orthorhombic PrNiO3: theory against experiment

Volume. Measurements give 11.09 Å³/atom (diffraction) and 11.12 Å³/atom (diffraction). Calculations give 11.46 Å³/atom with GGA-PBE, 11.66 Å³/atom with PBE+U, 11.26 Å³/atom with r2SCAN+U and 11.14 Å³/atom with r²SCAN.